DFT results

[r²SCAN] K2NaIrH6 (Fm-3m), (110) in-plane biaxial strain of +0.8%: cell volume per atom = 13.1 Å3/atom
[r²SCAN] NaLaRuH6 (F-43m): cell volume per atom = 10.8 Å3/atom
[HISS] FePb2 (I4/mcm) (remark: doubtful): cell volume per atom = 23.8 Å3/atom
[SCAN0] LaNaS2 (R3m): cell volume per atom = 26.2 Å3/atom
[r2SCAN+D3(BJ)] MgCd2HgTe4 (P-42m), at 3 GPa: cell volume per atom = 32.2 Å3/atom
[r²SCAN] Mg3ZnTe4 (P-43m): cell volume per atom = 32.4 Å3/atom
[PET-OMat-S (machine-learned potential)] Cu4MnSe4 (I-42m): cell volume per atom = 19.8 Å3/atom
[GGA-PBEsol] Na2MgPbSe4 (I-4), at 1 gigapascals (remark: doubtful: it relaxed to a cell whose proportions differ from the given one's by over 8%): cell volume per atom = 27.5 Å3/atom
[MS-B86bl] SnGe5 (P3m1): cell volume per atom = 25.2 Å3/atom
[r²SCAN] MgGeTeO6 (P312): cell volume per atom = 10.8 Å3/atom
[GGA-PBEsol] Mg6Au2Pd (P-3m1): cell volume per atom = 18.0 Å3/atom
[r²SCAN] Al2In2PAs3 (C2/m), (001) in-plane biaxial strain of +3.6%: cell volume per atom = 21.0 Å3/atom
[r²SCAN] InAlPAs (Cc): cell volume per atom = 24.1 Å3/atom
[MS-B86bl] SiC (silicon carbide) (P3m1): cell volume per atom = 10.5 Å3/atom; vs experiment: SiC (24-layer polytype, R3m): volume 10.37 Å³/atom (diffraction)
[r2SCAN+D3(BJ)] YHBr2 (P6_3/mmc), (0001) in-plane biaxial strain of -2.4%: cell volume per atom = 21.3 Å3/atom
[r²SCAN] Cs2CaMgI2Br4 (I4/mmm): cell volume per atom = 37.2 Å3/atom
[HSE] Ti2ZnN MAX phase, (0001) in-plane biaxial strain of +1%: cell volume per atom = 13.2 Å3/atom
[r²SCAN] RbLaTl2I6 (R3): cell volume per atom = 50.9 Å3/atom
[PET-OMat-S (machine-learned potential)] Sc2AlN3 (Pmmm): cell volume per atom = 10.6 Å3/atom
[SevenNet-0 (machine-learned potential)] LuC3O6H3 (R3m): cell volume per atom = 9.3 Å3/atom
[r²SCAN] zinc-blende cadmium(II) oxide: cell volume per atom = 16.5 Å3/atom; vs experiment: CdO (Fm-3m): volume 12.95 Å³/atom (diffraction)
[GGA-PBEsol] SrMg6InGa (P4mm): cell volume per atom = 24.3 Å3/atom
[GGA-PBEsol] SnGe (Pmna), uniaxial [010] strain of +2%: cell volume per atom = 28.7 Å3/atom
[OFR2] ScTiAg8 (P4/m): cell volume per atom = 16.8 Å3/atom